Formula, Symmetry, System, Method, Remark, Total magnetic moment per atom [μB/atom], expt.
α-sodium ferrite (11-20) surface, "R-3m, rhombohedral", 4.6 Å thick layer, PBE, not the ground state, 0.9, -
CrCdSTe (11-20) surface, "P3m1, trigonal", 7.6 Å thick layer, PBE, -, 0.7, -
TiIn3O6, "R3, rhombohedral", -, PBE, -, 0.0, -
CoAl, R-3m, -, vdW-DF-cx, -, 0.3, -
Fe6AlAsN2 (100) surface, "I-42m, tetragonal", 10.4 Å thick layer, PBE, -, 0.8, -
L12 Fe3Ge (111) surface, -, 4.1 Å thick layer, PBE, -, 1.7, -
TiRhCl6, "C2, monoclinic", "two-dimensional structure, 1 ML", PBE+D3(BJ), -, 0.1, -
L12-ordered NiPd3, -, -, PBEsol, doubtful, 0.3, -
VZrCN, P3m1, -, r2SCAN, -, 0.3, -
Fe3Sn, -, "(0001)-oriented slab, ≈8-Å-thick layer", WC, -, 1.7, -
MnAuIn4, "I422, tetragonal", -, MS2, -, 0.6, -
NiPt, "P-6m2, hexagonal", -, PBE, -, 0.5, "NiPt (disordered, Fm-3m): saturation moment per atom = 0.25 μB (disordered, vibrating sample magnetometer)"
ThFe2CSi (100) surface, "Cmcm, orthorhombic", 5.8 Å thick layer, PBEsol, -, 0.3, -
RuCoAl (001) surface, "Cmcm, orthorhombic", 6.4 Å thick layer, PBEsol, -, 0.7, -
Fe2CoNi (110) surface, "P4/mmm, tetragonal", 8.1 Å thick layer, LDA, -, 1.9, -
NaCrSe2, -, "(11-20)-oriented slab, film thickness ~8 Å, plane indexed on the ordered lattice, Hg replacing the outermost Na atoms", HSE06, -, 0.6, -
PdNi2 (10-10) surface, "P-3m1, trigonal", 6.9 Å thick layer, r2SCAN, -, 0.6, -
HfMn3Fe3Si5Ge, "P1, triclinic", -, PBEsol, not the ground state, 0.6, -
MoNiSi, F-43m, -, AM05, -, 0.4, -
B2 iron rhodium (110) surface, "Pm-3m, cubic", 4.3 Å thick layer, PBE, -, 2.2, -
CaIrO3 (calcium iridate), "Cmcm, orthorhombic", -, LAK, -, 0.2, "saturation moment per atom = 0.008 μB (polycrystal, 5 K, SQUID magnetometry)"
MnAuZn2 (110) surface, "P4/mmm, tetragonal", 5.9 Å thick layer, LDA, -, 0.8, -
Fe3CoB2 (110) surface, "Fmm2, orthorhombic", 8.8 Å thick layer, r2SCAN, -, 1.4, -
MnGa, P213, "(001) surface, 9.4 Å film", PBEsol, -, 1.3, -